DFT results

Within DFT (r2SCAN), Ta6PdPt [Pm-3] (+0.8% uniaxial strain along [111]) is found to have a lattice parameter a of 5.174 Å, a mass per unit volume of 16.63 g/cc, a ⟨d$_{NN}$⟩ of 2.658 Å, a shortest Pt–neighbor distance in the first coordination shell of 2.885 Å, a distance from platinum to the furthest atom in its first coordination sphere of 2.898 Å and an average transverse strain of -0.275 %.
PtSnMoS6 [P3m1] was studied in r2SCAN+rVV10, where its lattice parameter a equals 3.497 Å, its c equals 17.01 Å, its mass per unit volume equals 5.548 g/cc and its ⟨d$_{NN}$⟩ equals 2.457 Å.
Within DFT (r2SCAN), tetragonal ordered BaMg$_{0.75}$Zn$_{0.25}$ [P4/mmm] is found to have a lattice parameter a of 4.249 Å, a c of 17.58 Å, a mass per unit volume of 3.596 g/cc and a ⟨d$_{NN}$⟩ of 3.691 Å.
Experiment gives KCoF3 (perovskite, Pm-3m) a density of 3.82 g/cm³. Within DFT (r2SCAN), tetragonal potassium cobalt trifluoride [P4/mmm] is found to have a lattice parameter a of 4.019 Å, a c of 4.061 Å, a mass per unit volume of 3.924 g/cc and a ⟨d$_{NN}$⟩ of 2.180 Å.
trigonal AlIn$_2$N$_2$P [P3m1] was studied in DFT (r2SCAN), where its lattice parameter a equals 3.613 Å, its c equals 17.87 Å, its mass per unit volume equals 5.186 g/cc and its ⟨d$_{NN}$⟩ equals 2.101 Å.
Measurements on unstrained Ag5SbS4 (stephanite, orthorhombic, Cmc21) find a density of 6.25 g/cm³. Within DFT (r2SCAN), Ag5SbS4 [C2/m] (-1% uniaxial strain along [100]) is found to have a lattice parameter a of 15.89 Å, a lattice constant b of 3.931 Å, a c of 6.608 Å, a mass per unit volume of 6.521 g/cc, a ⟨d$_{NN}$⟩ of 2.557 Å and a shortest S–neighbor distance in the first coordination shell of 2.462 Å.
Measurements on C6H10N2O4 (Ibam) find a = 8.251, b = 12.409, c = 7.026 Å (single crystal, 293 K, single-crystal X-ray diffraction, on the paper's own axes). orthorhombic C$_6$H$_{10}$N$_2$O$_4$ [Ibam] (under an applied pressure of 4 GPa) was studied in HSE06+D3, where its lattice parameter a equals 8.122 Å, its lattice constant b equals 12.01 Å, its c equals 6.435 Å, its mass per unit volume equals 1.843 g/cc, its ⟨d$_{NN}$⟩ equals 1.122 Å and its shortest O–neighbor distance in the first coordination shell equals 1.255 Å.
FeAlSi2 [Cmcm] (+1.5% uniaxial strain along [001]) was studied in DFT (r2SCAN), where its lattice parameter a equals 3.455 Å, its lattice constant b equals 8.319 Å, its c equals 7.177 Å, its mass per unit volume equals 4.475 g/cc, its ⟨d$_{NN}$⟩ equals 2.356 Å and its shortest Al–neighbor distance in the first coordination shell equals 2.355 Å.
trigonal TiW$_2$Si$_2$C$_5$ [P3m1] was studied in DFT (r2SCAN), where its lattice parameter a equals 3.145 Å, its c equals 13.94 Å, its mass per unit volume equals 7.394 g/cc and its ⟨d$_{NN}$⟩ equals 1.946 Å.
When unstrained RuV (Pm-3m) is measured, a = 3.003 Å (polycrystal, X-ray diffraction). Within DFT (r2SCAN), CsCl-type RuV (uniaxial strain ε = -1.2% along [111]) is found to have a lattice parameter a of 2.982 Å, a mass per unit volume of 9.518 g/cc, a ⟨d$_{NN}$⟩ of 2.555 Å, a shortest Ru–neighbor distance in the first coordination shell of 2.555 Å, a distance from ruthenium to the furthest atom in its first coordination sphere of 2.592 Å and an average transverse strain of 0.399 %.
Within hybrid DFT (HSE06), cubic InAt [Fm-3m] is found to have a lattice parameter a of 7.118 Å, a mass per unit volume of 5.981 g/cc and a ⟨d$_{NN}$⟩ of 3.559 Å.
In experiments on V2O3 (corundum, R-3c) at ambient pressure, a = 4.952, c = 14.005 Å (298 K) and the density is 4.87 g/cm³ (given as specific gravity). Within DFT (r2SCAN), corundum-type vanadium trioxide (under an applied pressure of 3 GPa) is found to have a lattice parameter a of 4.959 Å, a c of 13.99 Å, a mass per unit volume of 5.012 g/cc, a ⟨d$_{NN}$⟩ of 1.964 Å, a shortest O–neighbor distance in the first coordination shell of 1.964 Å and a distance from oxygen to the furthest atom in its first coordination sphere of 2.061 Å.